triclinic copper tungstate in P-1, Hf on the Cu site (HfCu), 1 of 4 replaced | AK13 (remark: not the ground state) | total magnetic moment per cell: 1 Bohr magnetons | maximum local spin moment: 0.345 Bohr magnetons
LuSeO3Cl in Pnma, (010) surface, 6.8 Å film | HSE06 | average nearest-neighbor distance: 1.930 angstrom | height difference between the highest and lowest nuclei in the film: 5.883 angstrom | minimum nearest-neighbour distance: 1.677 angstrom
Pd<sub>6</sub>CuBi in P4/mmm, Sb on the Bi site (SbBi), 1 of 4 replaced | r²SCAN+SOC | substitutional energy: -0.80 eV
In<sub>7</sub>AsSb<sub>6</sub> in Cm, Sn on the In site (SnIn) (site 7 of 7), 1 of 21 replaced | PBEsol | substitutional energy: 0.55 eV
chalcopyrite CuGaSe2 in I-42d | r²SCANh | calculated maximum gap around the Fermi energy: 1.190 eV | calculated E<sub>gap</sub> (HOMO-LUMO): 1.190 eV; vs observed: band gap 1.7 eV (chalcopyrite, direct)
chalcopyrite zinc germanium phosphide, In on the Zn site (InZn), 1 of 10 replaced | HSE06 | calculated maximum gap around the Fermi energy: 1.896 eV | calculated E<sub>gap</sub> (HOMO-LUMO): 0.000 eV; vs observed: undoped ZnGeP2 (I-42d): band gap 2.0 eV (single crystal, absorption edge and electroreflectance)
Ca2CdI6 in C2/m, sheet, 3 layers | rVV10 | calculated bandgap energy: 2.29 eV
Sc<sub>6</sub>TaO<sub>12</sub> in R-3, (11-20) surface plane, film thickness 9.2 Å | GAM (remark: doubtful: it includes the strain energy of another functional's geometry) | surface energy per unit area: 0.84 J/m²
VCr<sub>2</sub>Mn in F-43m, (110) surface plane, film thickness 8.0 Å | rMS-RPBEl (remark: doubtful: the run may have ended in a false, metastable or unconverged electronic or spin state) | magnetization M: 1.12 Bohr magnetons per atom
Au6Cu5 in Immm, (001) surface, 17.8 Å film | HSE06 (remark: doubtful: it includes the strain energy of another functional's geometry) | surface energy per unit area: 1.05 J/m²
CrRu<sub>3</sub> in P6<sub>3</sub>/mmc | WC | electronic density of states near the Fermi level (within about 0.2 eV): 1.044 states/eV per atom
Sc<sub>6</sub>As<sub>2</sub>S in C2/m, (010) surface plane, film thickness 7.4 Å | BEEF-vdW | calculated bandgap energy: 0.00 eV
CrPd<sub>2</sub>Au<sub>6</sub> in C2/m, (010) surface plane, film thickness 4.0 Å | WC (remark: not the ground state) | electronic density of states near the Fermi level (within about 0.2 eV): 0.674 states/eV per atom | spin polarisation near the Fermi level: 43.78 % | maximum local spin moment: 4.112 Bohr magnetons
RhPtCu<sub>2</sub> in R3m, (11-20) surface plane, film thickness 5.3 Å | PBEsol | electron work function: 4.92 eV
Mg<sub>3</sub>Pt<sub>3</sub>Al<sub>2</sub> in P6<sub>3</sub>/mcm, Sn on the Al site (SnAl), 1 of 8 replaced | PBEsol | electronic density of states near the Fermi level (within about 0.4 eV): 0.340 states/eV per atom
InGa<sub>2</sub>AlO<sub>6</sub> in R-3, neutral Al self-interstitial (Al<sub>i</sub>), 40-atom host supercell | r2SCAN | displacement d<sub>max</sub> of the most displaced host atom: 2.055 angstrom